Computed values

Crystal & Space group & observed & Method & λ \\
\hline
Ga$_{2}$Lu & Imma & - & linear response in PBEsol & 0.40 \\
Ga$_{2}$IrLi & Fm-3m & electron–phonon coupling constant = 0.57 (polycrystal, by McMillan's formula, inverted McMillan formula from Tc and the Debye temperature) & linear response in PBEsol & 0.80 \\
AlMo$_{2}$B & P6$_{3}$/mmc & - & linear response in PBEsol & 0.36 \\
Ir$_{4}$RhSr$_{2}$B$_{4}$ & Fmmm & - & linear response in r2SCAN & 0.73 \\